## ordered W0.25Mo0.75Se0.25Te1.75 in #6, biaxially strained by +0.8% in the (001) plane
r²SCAN+D3(BJ) results
remark: doubtful
elastic strain energy: 1.360 meV/atom

## MgMn4S6 in #148, biaxially strained by -2.4% in the (0001) plane
PBEsol results
out-of-plane strain normal to (0001): 0.544 %

## Hf2TiMoSi4 in #25
MACE-MPA-0 (machine-learned potential) results
V/N: 16.4 A^3/atom

## K3Cd2Cl7 in #139, biaxially strained by -2.25% in the (100) plane
PBE results
unit-cell parameter c: 25.38 Å
density: 2.792 g/cm³
average nearest-neighbor distance: 2.741 Å
shortest Cd nearest-neighbour distance: 2.532 Å
longest Cd–X distance (X = first-shell neighbor): 2.685 Å
out-of-plane strain normal to (100): 1.496 %

## HfGeSi2O8 in #44, biaxially strained by +1% in the (001) plane
PBEsol results
directionally averaged hole effective mass (harmonic mean): 1.614 m0
elastic strain energy: 2.142 meV/atom
mean biaxial stress (tension positive): 3.818 GPa

## HfW2Mo3N6 in P-3m1, at 8 GPa
PET-OMat-S (machine-learned potential) results
V/N: 10.1 A^3/atom

## Sr4SbNbS8 in #12
PBE results
remark: doubtful: the average over energy may be far from the value at the Fermi level itself, and can even change the other way
N(E) within ~0.4 eV of E_F: 0.193 states/eV per atom

## cinnabar-type CdTe, biaxially strained by +0.75% in the (0001) plane
r²SCAN0 results
calculated E_g (direct): 1.682 eV
measured: unstrained CdTe (F-43m): band gap = 1.45 eV (298 K)

## CsCl-type CoFe
PBE results
remark: doubtful
N(E) within ~0.2 eV of E_F: 0.724 states/eV per atom
⟨v_F⟩: 3.818 10⁵ m/s

## AlTaO4 in #30
PBE results
calculated electronic band gap: 3.71 eV

## Rb2MnTe2 in #72, external pressure of 2 GPa
PBEsol results
lattice parameter a: 7.306 Å
cell length b: 14.11 Å
unit-cell parameter c: 6.800 Å
density: 4.558 g/cm³
average nearest-neighbor distance: 3.016 Å
shortest Te nearest-neighbour distance: 2.685 Å
measured: Rb2MnTe2 (Ibam): a = 7.667, b = 14.571, c = 6.996 Å (diffraction, on the paper's own axes)

## Ag2YTe2F in #65
MS2 results
N(E) within ~0.2 eV of E_F: 0.216 states/eV per atom

## HfSeTe, sheet, +3% biaxial strain in its plane
PBE results
remark: doubtful: the gap is so narrow that the bands may be crossed or inverted
calculated E_g (direct): 0.777 eV

## WRe in #65, external pressure of 16 GPa
EAM (force field) results
enthalpy difference with respect to the CsCl-type structure: -319.2 meV/atom

## SnSiO4 in P63
HSE06 results
calculated E_g (direct): 4.851 eV

## ordered In0.5Ga0.5P in #156, biaxially strained by -4.5% in the (0001) plane, cell otherwise fixed
r2SCAN results
remark: without LO-TO splitting
highest optical phonon frequency at Γ: 411 cm⁻¹
measured: unstrained In0.5Ga0.5P (alloy, F-43m): highest zone-centre phonon = 372 cm⁻¹ (infrared transmission)

## Ga2AlP2As in #156
PBE results
remark: without LO-TO splitting
highest optical phonon frequency at Γ: 411 cm⁻¹

## Pb2AsVO6 in #25, constrained to the Pb2AsTaO6 lattice
LAK results
magnetic moment per atom: 0.03 μB/atom

## BaZrIn3Sn3 in #99, constrained to the CaZrIn3Sn3 lattice
PBE results
average nearest-neighbor distance: 3.175 Å
⟨d_NN⟩ (Ba site, 12-fold coordination): 3.388 Å

## TiNb2Mo5 in #8, biaxially strained by -2.4% in the (001) plane, cell otherwise fixed
PBE results
N(E) within ~0.2 eV of E_F: 0.635 states/eV per atom
elastic strain energy: 32.53 meV/atom
mean biaxial stress (tension positive): -13.43 GPa

## HfSi3O8 in #5, constrained to the GeSi3O8 lattice
HSE06@PBE results
calculated E_g (direct): 7.128 eV

## Zn2ZrTiO6 in R-3, R-3 order with 0% unlike pairs
PBE results
density: 5.352 g/cm³
average nearest-neighbor distance: 1.982 Å
lattice parameter a: 5.275 Å
unit-cell parameter c: 28.27 Å

## CaH2 in P42/mnm
r2SCAN results
density: 1.482 g/cm³
average nearest-neighbor distance: 2.241 Å
lattice parameter a: 5.081 Å
unit-cell parameter c: 3.654 Å
smallest separation between any calcium atom and another atom: 2.241 Å
measured: CaH2 (Pnma): density = 1.9 g/cm³ (298 K)

## Fe12Pt3Pd in I4/mmm, +2% uniaxial strain along [001]
PBEsol results
average lateral strain: -0.823 %

## Cu2GePSb in #99
WC results
N(E) within ~0.2 eV of E_F: 0.339 states/eV per atom

## PbSi2Ge3 in P3m1, +1.5% biaxial strain in the (0001) plane
MACE-MPA-0 (machine-learned potential) results
V/N: 25.2 A^3/atom

## ferroelectric LiTaO3 in R3c, +2% uniaxial strain along [11-20]
PBEsol results
remark: doubtful
directionally averaged hole effective mass (harmonic mean): 2.181 m0

## TaNbTiN3 in #38
r2SCAN results
N(E) within ~0.2 eV of E_F: 0.485 states/eV per atom

## Ir
r²SCAN+rVV10 results
N(E) within ~0.2 eV of E_F: 0.884 states/eV per atom
⟨v_F⟩: 8.097 10⁵ m/s
arithmetic mean of the Voigt and Reuss shear moduli: 241.2 GPa
Young's modulus (Voigt–Reuss–Hill average): 599.5 GPa
c11: 645.5 GPa
c12: 259.5 GPa
measured: shear modulus = 210 GPa (fcc, 298 K, annealed), Young's modulus = 524 GPa (annealed), C11 = 600 GPa (fcc, single crystal, 298 K), C12 = 242 GPa (single crystal, 300 K)

## BaSrZr2O6 in P4/mmm
rigid-ion Morse (force field) results
c44: 75.59 GPa

## ScTaC2 in #166
PBE results
V/N: 11.7 A^3/atom

## Co5Rh in #25, constrained to the Ru5Rh lattice
optB88-vdW results
calculated electronic band gap: 0.00 eV